First-principles data

Si₃C [Pmn2₁, orthorhombic] | HSE06 | computed energy band gap 0.00 eV
LaScO₃ (lanthanum scandium oxide) [R3c, rhombohedral], on the lattice of YScO3 | HSE06 | computed energy band gap 6.05 eV [expt.: unstrained LaScO3 (Pnma): band gap = 6.0 eV (onset of optical conductivity)]
GeSb4STe6 [P-3m1] | HSE03 | computed energy band gap 0.40 eV
intermetallic Ag₄Cu [Fmmm, orthorhombic] | HSE12s | computed energy band gap 0.00 eV
Sr2CaMoO6 [C2/m] | HISS | computed energy band gap 4.49 eV [expt.: Sr2CaMoO6 (P21/c): optical gap = 2.7 eV (at room temperature, from the onset of optical absorption)]
Ru₂LaSi₂B [P4/mmm, tetragonal] | HISS | computed energy band gap 0.00 eV
Hf₃VC₄ (hafnium vanadium carbide) [Pm-3m, cubic] | HSE03 | computed energy band gap 0.00 eV
Y3ZnHgIn [I4/mmm] | HSE06 | computed energy band gap 0.00 eV
LiZnP [F-43m], at 9 GPa | ωB97X | computed energy band gap 6.12 eV [expt.: LiZnP (F-43m) at ambient pressure: band gap = 2.04 eV (direct)]
Zn5NiO6 [C2/m] | M08-HX | computed energy band gap 6.79 eV
NbTaW₂Si₂ (niobium tantalum tungsten silicide) [Fmm2, orthorhombic], on the lattice of HfTaW2Si2 | r²SCAN+SOC | computed energy band gap 0.00 eV
intermetallic IrPt₂Al₂ [P-3m1, trigonal], at 10 GPa | r²SCAN+rVV10 | computed energy band gap 0.00 eV
GeSnS3Se [Pm] | evGW@r²SCAN | computed energy band gap 1.55 eV
LaYCu2S4 [P-3m1], +0.75% biaxial strain in the (11-20) plane | r²SCAN | computed energy band gap 2.08 eV
BaSrTa2O6 [P4/mmm] | vdW-DF2 | computed energy band gap 0.00 eV
Ga2TeS [P-3m1], +4.5% shear strain between [1-100] and [0001] | evGW0@r²SCAN | computed energy band gap 1.83 eV